- monoclinic NiWO₄, pressure: 8 GPa: r2SCAN meta-GGA hole conductivity effective mass (directional harmonic mean) 1.595 m_e, largest local spin magnetic moment μ_spin 1.642 Bohr magnetons; vs lab value: NiWO4 (P2/c) at ambient pressure: ordered moment 2.25 μB (single crystal, for Ni, single-crystal neutron diffraction)